DFT results

According to HSE06, hexagonal TiVB4 (#191) (remark: doubtful: it includes the strain energy of another functional's geometry) has a ΔEf of -0.97 eV atom⁻¹.
According to PET-MAD-S 1.6+D3(BJ) (machine-learned potential), trigonal InGa5P3Sb3 (#156) has a min. optical phonon freq. at Γ (imag. as negative) of 27.42 1/cm.
At the PET-MAD-S 1.6 (machine-learned potential) level, hexagonal KGaSi (#187) shows a second-order elastic constant C44 of 17.35 GPa, a ν_VRH of 0.189, a polycrystalline longitudinal sound velocity of 5.093 km s⁻¹, a vt (polycrystal) of 3.154 km s⁻¹ and a θD^el of 347.1 K.
Measurements on SrCuO2 (Cmcm) find an optical gap of 1.42 eV (roughly, for light polarised along the Cu–O chains, at 300 K, by optical absorption and photoreflectance, on a single crystal). At the HSE06 level, tetragonal SrCuO2 ([110]–[001] shear strain: +2.25%) shows a calculated band gap of 0.00 eV.
According to r2SCAN+D3(BJ), tetragonal Rb2Sc2F4BrCl3 (#107) (remark: doubtful) has an average electron effective mass of 1.71 m0.
According to PBEsol, monoclinic Si3C (#12) (biaxially strained by -0.75% in the (001) plane) (remark: without LO-TO splitting) has a highest optical phonon frequency at Γ of 728 1/cm.
At the MACE-MPA-0 (machine-learned potential) level, tetragonal Ni2PtMn (#123) shows a B0 of 202 GPa.
At the MS0 level, monoclinic In2AlGaTe4 (#8) (remark: doubtful: it includes the strain energy of another functional's geometry) shows a ΔEf of -0.30 eV atom⁻¹.
According to HISS, tetragonal BaMgAu (#129) (remark: doubtful: it relaxed to a cell whose proportions differ from the given one's by over 8%; without LO-TO splitting) has a highest optical phonon frequency at Γ of 220 1/cm.
At the r2SCAN level, hexagonal Ba2Ga3Si (#191) (biaxially strained by -3% in the (11-20) plane) shows a volume of 26.5 A^3/atom.
At the LDA level, tetragonal B7NP6 (#119) shows a calculated direct band gap of 0.460 eV.
According to rigid-ion Morse (force field), CaGe2O5 (P-1) (+2% biaxial strain in the (100) plane, other dimensions held) (remark: doubtful) has a strain energy Es of 10.11 meV/atom and an avg. in-plane stress (+ = tension) of 6.580 GPa.
At the PBEsol level, NaLiZnSnSe4 (Pc) shows a directionally averaged hole effective mass (harmonic mean) of 0.503 m0, a VRH shear modulus G of 10.11 GPa, an E_VRH of 27.40 GPa, a ν_VRH of 0.355 and a polycrystalline longitudinal sound velocity of 3.300 km s⁻¹.
At the PET-MAD-S 1.6+D3(BJ) (machine-learned potential) level, hexagonal La3CuSnSe7 (#173) (under uniaxial strain of -1.5% in the [11-20] direction) (remark: without LO-TO splitting) shows a highest optical phonon frequency at Γ of 254 1/cm.
According to r2SCAN, triclinic CuAgB2Se4 (#2) has a calculated band gap of 0.00 eV.
At the r2SCAN level, orthorhombic Ti3Mo (#38) shows a calculated band gap of 0.00 eV.
According to HSE06, orthorhombic SrEuAu2P2 (#44) has a magnetic moment of 1.17 μB per atom.
According to LDA, monoclinic BaAs3 (#12) (biaxially strained by +1.6% in the (001) plane) has a calculated band gap of 0.00 eV.
According to LDA, trigonal Sn2GeSi5 (#156) has a volume of 23.5 A^3/atom.
According to HSE06, monoclinic Cs2HfCl2I4 (#12) has a volume of 42.9 A^3/atom.
At the PBEsol level, Föppl-structure LiO (+2% biaxial strain in (11-20), no Poisson relaxation) shows a static εr of 10.6.
According to HSE06, hexagonal WPd3 (#194) has a calculated band gap of 0.00 eV.
At the AM05 level, tetragonal RbF2 (#139) (uniaxially strained by +3% along [100], zero transverse strain) (remark: without LO-TO splitting) shows a highest optical phonon frequency at Γ of 412 1/cm.
At the MACE-MPA-0 (machine-learned potential) level, tetragonal Y2Sc2O (#123) shows a ΔEf of -1.18 eV atom⁻¹.
According to r2SCAN+SOC, Ta3Au2 (I4/mmm) has a DOS within ~0.4 eV of EF of 0.571 states/eV per atom.
At the rev-vdW-DF2 level, orthorhombic Hf3TiCN3 (#71) shows a calculated band gap of 0.00 eV.
At the PBEsol level, tetragonal BaAgAu2Zn (#119) shows a second-order elastic constant C33 of 96.45 GPa, a second-order elastic constant C44 of 12.27 GPa, an isotropically averaged Drude plasma energy of 4.974 eV, an in-plane Drude plasma frequency of 4.939 eV, a Drude plasma energy ħω_p along the c axis of 5.044 eV and a product of resistivity and electron mean free path, averaged over directions of 15.02 10⁻¹⁶ Ω m².
According to PET-OMAD-S (machine-learned potential), LiAgZnIn (F-43m) has a VRH shear modulus G of 15.56 GPa, an E_VRH of 43.21 GPa, a second-order elastic constant C11 of 66.35 GPa, a second-order elastic constant C12 of 63.97 GPa, a second-order elastic constant C44 of 46.29 GPa and a ν_VRH of 0.389.
According to r2SCAN, tetragonal Si4CGe3 (#115) has a lattice parameter a of 3.701 Å, a c-axis lattice parameter of 10.58 Å, a volumetric mass density of 3.924 g/cm3 and an average nearest-neighbor distance of 2.248 Å.
According to SG4, hexagonal ScAlSi (#189) has a volume of 16.8 A^3/atom.
At the HSE06 level, BaSrW2O8 (I-4m2) (remark: without LO-TO splitting) shows a highest optical phonon frequency at Γ of 990 1/cm.
According to HISS, cubic Al8P7As (#216) (fixed Ga8P7As cell) has a calculated band gap of 2.41 eV.